Sr₅Ag (P4/mmm, no. 123) | DFT (LDA) | bulk modulus: 25 GPa
As2SSe2 (C2/m), at 2 GPa | r²SCAN+D3(BJ) | atomic volume: 21.9 Å^3/atom
YVNO (P4/mmm) | PET-OMat-S (machine-learned potential) | bulk modulus: 162 GPa
BiOF (R-3m) | DD-r²SCANH | calculated bandgap: 4.69 eV [observed: BiOF (P4/nmm): band gap = 3.93 eV (powder, diffuse reflectance)]
ordered Mg₀.₅Hg₀.₂₅Zn₀.₂₅Se₀.₂₅Te₀.₇₅ (Pmm2, no. 25) | DFT (LDA) | calculated direct gap Eg,dir: 0.943 eV
Cu₃ScAl₂Se₆ (C2, no. 5) | r²SCAN+D3(BJ) | effective mass of electrons: 1.26 m0
La2FeIr4Ge3 (P-4m2) | PBEsol+DMFT (remark: not the ground state) | largest screened d-shell local moment in the paramagnetic phase: 2.235 Bohr magnetons | largest instantaneous d-electron local moment: 2.575 Bohr magnetons
Ag₆BiPS₆ (R3, no. 146) | PBEsol+D3(BJ) | formation energy from the elements: -0.21 eV atom⁻¹
Pd₂AuAgSn₄ (P3̄m1, no. 164), uniaxial strain ε = +1% along [0001] | DFT (PBEsol) (remark: doubtful) | strain energy Es: 0.417 meV/atom
NaLuTe2 (P63/mmc) | hybrid DFT (HSE06) | atomic volume: 31.4 Å^3/atom
Pt₃Ni₃Mg₂ (Pmmm, no. 47), same cell size and shape as Pt₃Ni₃Zn₂ | DFT (r2SCAN) | bulk modulus: 209 GPa
Mo₂IrCo₅ (Amm2, no. 38), +2.25% shear, axes [010] and [100] | rev-vdW-DF2 | average DOS within approximately ±0.2 eV of the Fermi level: 0.857 states/eV per atom | spin polarization near EF: 2.09 % | maximum atom-resolved spin moment: 0.552 Bohr magnetons | strain energy Es: 2.287 meV/atom | shear component of the stress tensor: 2.722 GPa
Nb₆CuAsP (P6̄, no. 174), +1.2% isotropic strain within the (0001) plane | DFT (r2SCAN) | cell parameter a: 7.082 Å | c lattice constant: 3.454 Å | ρ: 8.046 g/cc | average distance from each atom to its closest neighbor: 2.568 Å | smallest first-neighbour distance of copper: 2.528 Å | longest Cu–neighbour distance in the first coordination sphere: 2.528 Å
SnGe2SeTe2 (Cm), -0.75% uniaxial strain along [010] | DFT (PBEsol) (remark: doubtful: the gap is so narrow that the bands may be crossed or inverted) | calculated bandgap: 0.13 eV
Mo₃Ag₄Cu (P2/m, no. 10) | rSCAN | average DOS within approximately ±0.2 eV of the Fermi level: 0.760 states/eV per atom
ZrSn₂S₂Se₄ (Cm, no. 8), 1 GPa | ωB97X | calculated direct gap Eg,dir: 5.790 eV